{"formula": "IrCo2", "sg": "Immm", "xc": "PBE", "ΔE_f [eV/atom]": 0.03}
{"formula": "δ-MoN", "sg": "P63mc", "xc": "PBE+D3(BJ)", "lattice parameter a [Å]": 5.697, "unit-cell edge length c [Å]": 5.631, "density [g/cm^3]": 9.227, "nearest-neighbor distance averaged over all atoms [Å]": 2.136, "smallest separation between any molybdenum atom and another atom [Å]": 2.121, "lab value": "a = 5.742, c = 5.619 Å (hexagonal delta, powder XRD); MoN (hexagonal): density 9.18 g/cm³ (theoretical (full) density)"}
{"formula": "orthorhombic BaPbTi₂O₆", "sg": "Imm2", "case": "-1.5% biaxial strain in the (001) plane", "xc": "PBE0", "theoretical minimum vertical band gap [eV]": 4.817}
{"formula": "HfTi3O8", "sg": "P2/m", "case": "+2.4% biaxial strain in the (001) plane", "xc": "PBE", "volume [Å³ per atom]": 11.4}